We ran r²SCAN+rVV10 on C8H6O6Pb (space group P-1) and found that its intralayer electron effective mass is 5.5 m_0, its me* (DOS) is 5.9 m_0, its effective density of states at the conduction band edge at room temperature is 3.6e+20 cm⁻³, its energy separation between the two lowest conduction bands is 0.34 eV, its hole effective mass is 9.9 m_0 and its mh* (∥ layers) is 10 m_0.
When GaSnBrCl4 (space group C2/m) is calculated with r²SCAN+rVV10, the electron effective mass is 0.86 m_0.
When Cs3AcPu2S6 (space group C2/m) is calculated with hybrid DFT (HSE06), the calculated minimum direct band gap is 2.86 eV.
We ran hybrid DFT (HSE06) on calcium magnesium silicide (CaMgSi) (space group P-62m) and found that its calculated minimum direct band gap is 0.33 eV, its calculated fundamental gap including spin–orbit effects is 0.33 eV and its calculated direct gap Eg,dir with spin-orbit coupling included is 0.33 eV. Experimentally, CaMgSi (Pnma) has a band gap of 0.26 eV (photoemission).
When CaMg4Zn (space group Pmma) is calculated with DFT (r2SCAN), the V/N is 24.0 Å^3/atom.
We ran DFT (r2SCAN) on Rh3Ir2Pt (space group P4/mmm) and found that its real relative permittivity (n² − k²) at 633 nm is -32 and its imaginary part of the relative permittivity at 633 nm is 35.
We ran r²SCAN+rVV10 shifted to the HSE06 gap on FrNbOBr4 (space group C2) and found that its refractive index in the long-wavelength limit is 2.09, its ion-clamped dielectric constant is 4.37, its refractive index at 589 nm is 2.24, its zero-frequency electronic birefringence Δn(0) is 0.233, its optical anisotropy Δn (589 nm) is 0.389 and its Abbe no. is 6.8.
When MgTiAl2 (space group P4/mmm) is calculated with DFT (r2SCAN), the density of states at the Fermi level is 0.26 per eV per atom.
When recoil-free γ-ray resonance absorption by ruthenium-99 in Gd6RuCl10 (space group P-1) is calculated with r²SCAN+rVV10, the δ(Ru) relative to metallic Ru is 0.66 mm/s, the eQV_zz(Ru) is -1.53 mm/s, the main component Vzz of the EFG tensor at Ru is -19.8 ×10²¹ V/m² and the EFG asymmetry parameter η at the Ru site is 0.18.
When Y6P2TeS3 (space group C2/m) is calculated with hybrid DFT (HSE06), the calculated fundamental gap including spin–orbit effects is 0.00 eV.
When LuFe6Ge6 (space group P6/mmm) is calculated with DFT (r2SCAN), the partial DOS of Lu 5d states at EF per eV and Lu atom is 0.57, the partial DOS of Lu 4f states at EF per eV and Lu atom is 0.003, the partial DOS of Fe 3d states at EF per eV and Fe atom is 0.51, the partial DOS of Ge 4s states at EF per eV and Ge atom is 0.033 and the partial DOS of Ge 4p states at EF per eV and Ge atom is 0.15.
When ScZrNi10 (space group Pmmm) is calculated with DFT (r2SCAN), the local magnetic moment on Sc is -0.10 Bohr magnetons and the local magnetic moment on Zr is -0.10 Bohr magnetons.
We ran r²SCAN+rVV10 on C16H10N4O5 (space group C2/c) and found that its electron effective mass is 3.70 m_0.
We ran DFT (r2SCAN) on Zr2RhAu3 (space group P4mm) and found that its unscreened Drude plasma frequency ħω_p is 3.27 eV, its unscreened plasma energy (minimum over polarisation directions) is 2.28 eV, its ħω of the lowest plasmon is 12.11 eV, its solar absorptivity of the opaque material is 51 %, its visible transmittance T_vis at a film thickness of 10 nm is 21 % and its width of the hyperbolic region is 0.00 eV.
When Zr2Ni3Pt3 (space group Pmmm) is calculated with DFT (r2SCAN), the average interband dielectric loss factor ε″ over the 800–2500 nm band is 20.
We ran DFT (r2SCAN) on Sc2SbS (space group R3m) and found that its Im ε_inter at ħω = 3 eV is 9.9 and its Im ε_inter at ħω = 5 eV is 7.1.
When CoPd4Cu (space group P4/mmm) is calculated with DFT (r2SCAN), the theoretical density is 11 g cm⁻³.
We ran DFT (r2SCAN) on Rh4Pt3Zn (space group C2/m) and found that its heat of formation is -0.12 eV/atom.
When Ni9SiSb2 (space group P4/mmm) is calculated with DFT (r2SCAN) (remark: metallic, and in good metals electrons carry most of the heat), the bulk modulus divided by modulus of rigidity is 2.45, the compressional wave velocity is 5.76 km/s, the transverse elastic wave velocity vt is 2.96 km/s, the mean sound velocity vm is 3.32 km/s, the TD is 433 K and the minimum lattice thermal conductivity is 1.3 W/(m K).
When MgCu4Zn (space group F-43m) is calculated with DFT (r2SCAN), the Im ε_inter at ħω = 3 eV is 7.5 and the Im ε_inter at ħω = 5 eV is 5.0.
When BaAg2SiTeSe3 (space group P1) is calculated with r²SCAN+rVV10, the energy separation between the two highest valence bands is 1.47 eV.
When CsLiPuTe3 (space group Cmcm) is calculated with r²SCAN+rVV10, the Pu spin moment magnitude (with SOC) is 4.29 Bohr magnetons.
When V3S (space group P42/nbc) is calculated with DFT (r2SCAN), the abs. cross section per particle volume (small sphere in water, 400–700 nm) is 11 μm²/μm³ and the abs. cross section per particle volume (small sphere in water, 700–1350 nm) is 3.7 μm²/μm³.
We ran DFT (r2SCAN) on Hf6CoRu5 (space group Immm) and found that its Co spin moment magnitude (with SOC) is 1.52 Bohr magnetons.